{"compound": "Ag1 Al1 S2", "space_group": "P3m1", "system": "Bi-on-Ag substitution (BiAg), 1/9 substitution", "method": "HSE", "calculated largest Eg near the Fermi energy [eV]": 0.719, "calculated E_LUMO − E_HOMO [eV]": 0.704, "cell spin magnetic moment [Bohr magnetons]": 2, "max. atomic spin moment ms [Bohr magnetons]": 0.424, "experiment": "undoped Ag1 Al1 S2 (chalcopyrite, I-42d): band gap = 3.13 eV"}
{"compound": "15R-SiC", "space_group": "R3m", "system": "Pt-on-Si substitution (PtSi) (site 4 of 5), 1/35 substitution", "method": "AM05", "remark": "doubtful: the moment doesn't fit the electron count, so bands are partly filled on this k-mesh", "calculated largest Eg near the Fermi energy [eV]": 0.882, "calculated E_LUMO − E_HOMO [eV]": 0.000, "experiment": "undoped SiC (15R, R3m): band gap = 2.9 eV (indirect)"}
{"compound": "hexagonal WO3", "space_group": "P6/mmm", "system": "Sc substituting for W, 1 in 6", "method": "HSE", "remark": "doubtful: the moment doesn't fit the electron count, so bands are partly filled on this k-mesh", "calculated largest Eg near the Fermi energy [eV]": 0.767, "calculated E_LUMO − E_HOMO [eV]": 0.000, "cell spin magnetic moment [Bohr magnetons]": 0.500, "max. atomic spin moment ms [Bohr magnetons]": 0.344, "experiment": "WO3 (P6/mmm): band gap = 2.81 eV (nanostructure, UV-vis diffuse reflectance)"}
{"compound": "BeB2C2", "space_group": "Pmmn", "system": "Hg substituting for B (site 3 of 3), 1 in 16", "method": "DD-r2SCANH", "calculated largest Eg near the Fermi energy [eV]": 0.500, "cell spin magnetic moment [Bohr magnetons]": 1, "max. atomic spin moment ms [Bohr magnetons]": 0.191}